Compound, Symmetry, System, Theory, Result, experiment
demicheleite-(Cl) (BiSCl), Pnma, on the r2SCAN+rVV10 structure, G₀W₀@r²SCAN, calculated Eg (direct) 2.91 eV, band gap = 1.9 eV (powder)
Heusler Ru2HfSn, Fm-3m, -, BEEF-vdW, formation energy from the elements -0.62 eV atom⁻¹, -